Simulation summary

| Formula | Space group | Functional | Remark | Enthalpy of formation [eV atom⁻¹] | experiment |
|---|---|---|---|---|---|
| monoclinic Sb4Se3Te2S | Cm, monoclinic | PET-MAD-S 1.6+D3(BJ) (machine-learned potential) | - | -0.22 | - |
| hexagonal TiRe2 | P63/mmc, hexagonal | revTPSS | doubtful: it includes the strain energy of another functional's geometry | -0.17 | - |
| GePb3C3Sn | Cm | PBE+D3 | doubtful: it includes the strain energy of another functional's geometry | 1.14 | - |
| cubic Nb6AlAu | Pm-3, cubic | PET-MAD-S 1.6 (machine-learned potential) | - | -0.19 | - |
| B1 lead(II) telluride | - | PBEsol | - | -0.37 | formation enthalpy -70.6 kJ/mol (at 298 K) |
| SrMgAlTaO6 | F-43m | RPBE | doubtful: it includes the strain energy of another functional's geometry | -2.54 | - |
| rhombohedral Rb4Au7Sn2 | R-3m, rhombohedral | PBEsol+D3(BJ) | doubtful: it includes the strain energy of another functional's geometry | -0.21 | - |
| monoclinic HfTiO4 (hafnium titanate) | P21, monoclinic | PBE | doubtful: it includes the strain energy of another functional's geometry | -3.28 | HfTiO4 (orthorhombic alpha-PbO2 type, disordered, Pbcn): formation enthalpy -2034 kJ/mol, or -3.513 eV/atom (powder, 298 K, oxide-melt solution calorimetry with tabulated oxide enthalpies) |